Calculated properties

Within DFT-PBE, AlN (Fm-3m) (remark: without LO-TO splitting) is found to have a highest-frequency Γ mode without LO–TO splitting of 441 cm-1. As measured, AlN (F-43m) has a highest zone-centre phonon of 646 cm⁻¹ (film, infrared spectroscopic ellipsometry).